Simulation summary

alpha-Sb2O3, +1% biaxial strain in the (001) plane, other dimensions held | DFT-LDA | conduction-band effective mass: 0.81 m_0
Ba2NdSbO6 (space group R-3), -2.4% uniaxial strain along [0001] | CHGNet 0.3.0 (machine-learned potential) | strain-induced change in total energy: 3.329 meV/atom | tension-positive uniaxial stress: -2.635 GPa
SnSi2GeO8 (space group No. 115) | GGA-PBEsol | lattice parameter along the a axis: 5.587 Å | c-axis lattice parameter: 8.009 Å | theoretical density: 2.495 g/cm3 | average nearest-neighbor distance: 1.653 Å
C3Ge3Si4 (space group Imm2) | GGA-PBE | theoretical density: 3.967 g/cm3 | average nearest-neighbor distance: 2.079 Å | lattice parameter along the a axis: 3.416 Å | unit cell dimension b: 3.500 Å | c-axis lattice parameter: 25.65 Å | ⟨d⟩ from the C site to its 4 NNs: 1.993 Å
fcc Cu | r²SCAN | electronic density of states near the Fermi level (within about 0.2 eV): 0.286 states/eV per atom | avg. Fermi velocity vF: 11.41 10⁵ m/s | modulus of rigidity (Hill average): 57.60 GPa | Hill-averaged Young's modulus: 154.6 GPa | single-crystal elastic constant C11: 201.1 GPa | single-crystal elastic constant C12: 143.7 GPa; vs measured: shear modulus = 48 GPa (bulk), Young's modulus = 117 GPa (hard temper), C11 = 168.3 GPa (single crystal, 298 K), C12 = 121.4 GPa (fcc)
TaB (space group Fm-3m) | optB88-vdW | volume: 12.1 Å3/atom; vs measured: TaB (Cmcm): volume = 11.21 Å³/atom (diffraction)
In2GeSiO7 (space group No. 8), +2.4% biaxial strain in the (001) plane | GGA-PBE | conduction-band effective mass: 0.28 m_0
hcp Cd (space group No. 194) | DFT-LDA | volume: 20.4 Å3/atom; vs measured: volume = 21.59 Å³/atom (diffraction)
Ni2Fe3 (space group No. 71) | GGA-PBE | volume: 11.4 Å3/atom
hcp Ru (space group P63/mmc) | GGA-PBE (remark: doubtful) | density of states at the Fermi energy: 0.821 states/eV per atom
SnSi3O8 (space group No. 12), +1% biaxial strain in the (100) plane, other dimensions held | HSE06@PBE | calculated smallest valence-to-conduction band gap at the same k-point: 5.166 eV
Mg2SeSO2 (space group No. 160) | PW91 | electronic density of states near the Fermi level (within about 0.2 eV): 0.235 states/eV per atom